DFT results

Within PBEsol, tetragonal Al2GaBAs4 (space group P-42m) ((001) plane strained biaxially by +1.2%) is found to have a harmonic average of the effective mass of holes over crystal directions of 0.163 m0, a total energy per atom referenced to zero strain of 2.393 meV/atom and a mean in-plane stress (negative in compression) of 1.554 GPa.
trigonal Al4Te2SeS (space group P3m1) (+3% biaxial strain in (0001), no Poisson relaxation) was studied in PBE+D3, where its theoretical direct band gap equals 1.024 eV.
trigonal BaGaGeH (space group P3m1) ((11-20) plane strained biaxially by +1.5%) was studied in r2SCAN, where its total energy per atom referenced to zero strain equals 2.861 meV/atom and its mean in-plane stress (negative in compression) equals 1.544 GPa.
monoclinic MgCu2SnSe4 (space group C2/m) was studied in PBEsol, where its cell volume per atom equals 19.5 Å³/atom.
Within PET-OMAD-S (machine-learned potential), orthorhombic TaNb3C2N2 (space group Pmm2) ((001) plane strained biaxially by +0.5%) is found to have a total energy per atom referenced to zero strain of 1.060 meV/atom and a mean in-plane stress (negative in compression) of 3.085 GPa.
Within PET-MAD-S 1.6 (machine-learned potential), tetragonal K2NaCl3 (space group I4/mmm) ((001) plane strained biaxially by -2%) is found to have a cell volume per atom of 27.3 Å³/atom.
monoclinic Ge2STe (space group Cm) was studied in PBE (remark: doubtful), where its harmonic average of the effective mass of holes over crystal directions equals 0.318 m0.
Within revPBE, monoclinic Zn4SSe3 (space group Cm) is found to have a theoretical bandgap of 1.79 eV.
Within vdW-DF2, monoclinic TaPtSe2Te2 (space group P2/m) (remark: doubtful: it includes the strain energy of another functional's geometry) is found to have an E_form of -0.16 eV/atom.
tetragonal Pb5STe4 (space group I4/mmm) was studied in AM05, where its electron effective mass m* equals 0.18 m0.
cubic perovskite PbTiO3 (initial space group: Pm-3m) was studied in LDA, where its theoretical bandgap equals 1.47 eV.
rhombohedral ScCl (space group R-3m) was studied in LDA, where its cell volume per atom equals 21.4 Å³/atom.
Within SevenNet-0 (machine-learned potential), orthorhombic Ni2AlAs (space group Pmc21) is found to have a cell volume per atom of 13.5 Å³/atom.
Ti2NbVN4 (space group Pmmm) (-1% biaxial strain in the (001) plane) was studied in r2SCAN, where its cell volume per atom equals 9.5 Å³/atom.
tetragonal HfZrGe2O8 (space group I-4) was studied in PBEsol, where its E_form equals -2.66 eV/atom.
Within PW91, GeSc2Te4 (space group Cccm) is found to have a theoretical bandgap of 0.20 eV.
4H-Ag (space group P63/mmc) ((0001) plane strained biaxially by +2.4%) was studied in r2SCAN, where its mean density of states in a window of roughly ±0.2 eV centred on EF equals 0.260 states/eV per atom and its Fermi velocity averaged over the Fermi surface equals 14.20 10⁵ m/s.
BiTaC2 (space group P63mc) was studied in r2SCAN+rVV10, where its harmonic average of the effective mass of holes over crystal directions equals 0.466 m0.
Within PBE, tetragonal CaHfNi2C2 (space group P-4m2) is found to have an E_form of -0.32 eV/atom.
hexagonal Ta2NbN3 (space group P-6) was studied in PBEsol (remark: doubtful), where its mean density of states in a window of roughly ±0.2 eV centred on EF equals 0.106 states/eV per atom.
Within r2SCAN, orthorhombic Mg6SeTe5 (space group Cmmm) ((001) plane strained biaxially by +0.8%) is found to have a lowest ω_opt(Γ) (< 0 if imaginary) of -74.72 1/cm.
orthorhombic WRuIr2O8 (space group Pmmm) was studied in PBE, where its longest center-to-vertex distance in the Ru coordination polyhedron equals 2.012 Å.
Pd (space group Fm-3m) (at 5 GPa) was studied in PBEsol, where its lattice parameter a equals 3.843 Å, its density ρ equals 12.45 g/cm³, its average nearest-neighbor distance ⟨dNN⟩ equals 2.718 Å, its shortest center-to-vertex distance in the Pd coordination polyhedron equals 2.718 Å, its longest center-to-vertex distance in the Pd coordination polyhedron equals 2.718 Å and its ΔV/V equals -2.262 %. In the lab, Pd (Fm-3m) at ambient pressure shows a density of 11.995 g/cm³ (293 K, X-ray). In the lab, Pd (cubic, Fm-3m) at ambient pressure shows a = 3.89 Å.
CoAs (space group P63/mmc) was studied in PBEsol, where its density ρ equals 8.403 g/cm³, its average nearest-neighbor distance ⟨dNN⟩ equals 2.376 Å, its lattice parameter a equals 3.514 Å, its lattice parameter c equals 4.948 Å and its shortest Co–X distance (X any atom) equals 2.376 Å. In the lab, CoAs (orthorhombic, Pnma) shows a density of 8.22 g/cm³ (298 K).
tetragonal CuMnAs (space group P4/nmm) was studied in LDA (remark: doubtful: it includes the strain energy of another functional's geometry), where its E_form equals 0.08 eV/atom.
Within PBEsol, HgMg3S3Te (space group Cm) is found to have a cell volume per atom of 25.4 Å³/atom.
Within PET-OMat-S (machine-learned potential), tetragonal In6GaP5As2 (space group I4mm) (+2.4% biaxial strain in (001), no Poisson relaxation) is found to have a total energy per atom referenced to zero strain of 11.73 meV/atom and a mean in-plane stress (negative in compression) of 3.361 GPa.
orthorhombic BaSrZr2O6 (space group Amm2) ((001) plane strained biaxially by +1%) was studied in PBEsol (remark: doubtful), where its harmonic average of the effective mass of holes over crystal directions equals 1.267 m0.
cubic TlNaTiF6 (space group F-43m) was studied in r2SCANh, where its theoretical bandgap equals 4.83 eV.
orthorhombic Sb2Te3 (space group Immm) was studied in PBE+D3(BJ), where its E_form equals -0.01 eV/atom. Measurements on Sb2Te3 (rhombohedral, R-3m) find a formation enthalpy of -56.5 kJ/mol (298 K).
NiBr2 (space group P-3m1) was studied in rev-vdW-DF2, where its cell volume per atom equals 23.2 Å³/atom. Experiment gives NiBr2 (R-3m) a volume of 24.21 Å³/atom (diffraction).
Within PBE+D3, 6H-SiC (initial space group P63mc, form 2) (remark: doubtful: it includes the strain energy of another functional's geometry) is found to have a total energy with respect to the P63mc structure (form 1) of -0.11 meV/atom.